DFT results

| Crystal | Space group | System | Theory | Remark | Result | experiment |
|---|---|---|---|---|---|---|
| Ba2Cl6Mg(0001) surface | P-3, #147 | - | r²SCAN+rVV10 | - | surface energy σ 0.31 J m-2 | - |
| Cu3SiTe4(001) surface | I-42m, #121 | slab: large | DFT (r2SCAN) | - | hydrogen adsorption energy calculated with the r²SCAN functional 0.26 eV | - |
| β-TeO2 | Pbca | - | hybrid DFT (HSE06) | - | calculated Eg 3.61 eV | optical gap 3.7 eV (optical absorption) |
| NaO4Ti5 | P63/mmc, #194 | - | r²SCAN+rVV10 | the magnetic order is undecided | magnetic moment per atom 0.10 μB per atom | - |
| U2Ti | P6/mmm | - | DFT (r2SCAN) | - | density 16.00 g cm⁻³; decomposition energy ΔEd (compound minus competing phases) -99 meV/atom; cohesive energy 5.30 eV/atom; N(EF) 1.39 per eV per atom | density 15.2 g/cm³ |
| B2SeS | R3m | (0001) surface | DFT (r2SCAN) | - | surface energy σ 0.03 J m-2 | - |
| AlCd2Ti3(001) surface | P4mm, #99 | slab: large | learned potential, on a structure that it relaxed and DFT didn't | - | MLIP adsorption energy of H (MLIP-relaxed structure, no DFT relaxation) -0.38 eV; MLIP adsorption energy of N (MLIP-relaxed structure, no DFT relaxation) -1.02 eV; ΔΔE_ads(H − N) with both relaxation and energies from a machine-learning interatomic potential and no DFT relaxation 0.65 eV | - |
| HgNaO4V | Imma, #74 | compare: mixture | DFT (LDA) | - | V_LDA 12.64 Å³/atom; E_form calculated within the LDA -1.919 eV/atom | - |
| Ga2SSe | P63mc, #186 | - | the study of doping limits (r²SCAN+rVV10, against HSE06's band edges) | - | p-type doping limit above the VBM -0.55 eV | - |
| FeNi3 | P63/mmc, #194 | - | DFT (r2SCAN) | - | surface energy weighted by Wulff facet area fractions 2.40 J m-2; area fraction of the dominant facet family in the Wulff shape 37 %; flatness of the minimum-surface-energy crystal shape 1.01; degree of elongation of the equilibrium particle shape 1; sphericity Ψ of the equilibrium particle shape 0.95; 5 nm particle formation energy 0.096 eV/atom | - |
| CdHgMg2S4 | I-42m, #121 | - | DD-r²SCANH with spin-orbit coupling | - | calculated Eg 3.17 eV | - |
| MgNiO3Zn | P3m1, #156 | - | hybrid DFT (HSE06) | - | calculated direct gap Eg^dir 4.02 eV; density 5.80 g cm⁻³; decomposition energy ΔEd (compound minus competing phases) 57 meV/atom | - |